Simulation summary

Calculations on monoclinic SnSi5Ge6 (space group Pm) with PET-OMat-S (machine-learned potential) yield an elastic Debye temperature of 384.5 K.
With PET-OMAD-S (machine-learned potential), we obtain for rhombohedral PbCdSSe (space group R3m) ((11-20)-plane biaxial strain: +2%) a volume of 24 Å³/atom.
With WC, we obtain for cubic AgCuPdAl (space group F-43m) a density of states within about 0.2 eV of the Fermi level of 0.324 states/eV per atom and a mean Fermi velocity of 10.80 10⁵ m/s.
Calculations on monoclinic GeSn5N8 (space group Pm) with DFT-PBE yield a lowest optical phonon at the zone centre (negative if imaginary) of 18.19 cm⁻¹.
Calculations on rock-salt silver fluoride ((110)-plane biaxial strain: -1%) with DFT (LDA) yield a volume of 14 Å³/atom. Experiment gives unstrained AgF (Fm-3m) a volume of 14.89 Å³/atom (diffraction).
With vdW-DF-cx, we obtain for GaAlSb2 (space group P-4m2) a computed band gap of 0.4 eV.
With DFT-PBE, we obtain for TaNbO5 (space group I4mm) (at 2 GPa) a volume of 19 Å³/atom.
With r²SCANh, we obtain for Hf3ZrO8 (space group C2/m) a computed smallest direct gap of 5.344 eV.
Calculations on orthorhombic GeF2 (germanium difluoride) (space group P212121) with rev-vdW-DF2 yield a computed band gap of 4.1 eV.
With DFT-PBE, we obtain for cubic Co3RhAl4 (space group Im-3m) ((110)-plane biaxial strain: -2.25%) a volume of 12 Å³/atom.
Calculations on wurtzite AlN (space group P63mc) with SCAN yield a computed band gap of 4.9 eV. Experiment gives it a band gap of 6.02 eV (wurtzite, 298 K).
With PET-OMat-S (machine-learned potential), we obtain for cubic BaTiO3 (space group Pm-3m) a bulk modulus of 160 GPa. In experiments on it, the bulk modulus is 200 GPa (cubic perovskite).
With RPBE+D3, we obtain for MgCu4Sn (space group F-43m) (at 4 GPa) (remark: doubtful) a density of states within about 0.2 eV of the Fermi level of 0.144 states/eV per atom.
With DFT-PBE, we obtain for orthorhombic TaNbP2 (space group Imm2) ((001) biaxial strain, ε_∥ = +1.6%, ε_⊥ = 0) a mean distance to the nearest neighbour of 2.560 Å, a shortest distance from P to its first shell of neighbours of 2.560 Å and a longest distance from P to its first shell of neighbours of 2.577 Å.
With LAK, we obtain for orthorhombic nickel germanide (space group Pnma) (remark: doubtful: it includes the strain energy of another functional's geometry) a formation energy of -0.1 eV/atom.
With PW91, we obtain for tetragonal TiNbO4 (space group I-4m2) ((001)-plane biaxial strain: -0.8%) a computed band gap of 0.0 eV.
With HSE06@PBE, we obtain for trigonal Al2PSb (space group P3m1) a computed smallest direct gap of 0.889 eV.
With DFT-PBEsol, we obtain for trigonal MoNbN2 (space group P321) a density of states within about 0.4 eV of the Fermi level of 0.532 states/eV per atom.
Calculations on a 2D sheet of GaSbTe3 with RPBE yield a density of states within about 0.2 eV of the Fermi level of 0.391 states/eV per atom.
Calculations on trigonal Pt3S2Se4 (space group P3m1) ((0001)-plane biaxial strain: +0.5%) with PBE+D3(BJ) (remark: doubtful) yield a density of states within about 0.2 eV of the Fermi level of 0.188 states/eV per atom.
With DFT-PBEsol, we obtain for trigonal MnCd2Zn5O8 (space group P3m1) a density of 5.909 g/cm³, a mean distance to the nearest neighbour of 2.000 Å, a lattice constant a of 3.311 Å, a lattice constant c of 21.74 Å and a mean distance from the Mn site to its 4 nearest neighbours of 2.007 Å.
With DFT-r2SCAN, we obtain for Ba4Ta2O9 (space group P63/m) a volume of 18 Å³/atom. As measured, it has a volume of 17.83 Å³/atom (diffraction).
With DFT-PBE, we obtain for a sheet of Sb2Te3 (-0.5% biaxial strain in its plane) an ionization energy of 5.0 eV.
With PBE+rVV10L, we obtain for hcp aluminum a computed band gap of 0.0 eV. In experiments on Al (Fm-3m), the band gap is 0 eV (a metal, no gap).
Calculations on Ga2PAs (space group Pmn21) (+2% biaxial strain in the (001) plane) with mBJ yield a hole mass (harmonic mean over directions) of 0.243 m_e.
With PBE0@PBE, we obtain for tetragonal potassium hexabromostannate ((001)-plane biaxial strain: +1.2%) a computed smallest direct gap of 3.305 eV.
With DFT-PBEsol, we obtain for lonsdaleite silicon ([1-100] axis strained uniaxially by +2.4%) a mean transverse strain of -0.457 %.
With vdW-DF-cx, we obtain for MoRe6Co (space group P-6m2) a density of states within about 0.2 eV of the Fermi level of 0.845 states/eV per atom.
Calculations on alpha-aluminum fluoride (space group R-3c) with SevenNet-0 (machine-learned potential) yield a volume of 12 Å³/atom. When AlF3 (R-3c) is measured, the volume is 10.92 Å³/atom (diffraction).
Calculations on SiGe (space group C2/c) (at 2 GPa) with HSE06@PBE yield a computed smallest direct gap of 1.202 eV.
Calculations on Ta2Nb3C5 (space group P-6m2) with DFT-PBEsol yield a volume of 11 Å³/atom.
Calculations on hexagonal In2GaAlSe6 (space group P-6m2) with DFT-r2SCAN (remark: without LO-TO splitting) yield a highest zone-center phonon frequency of 356 cm-1.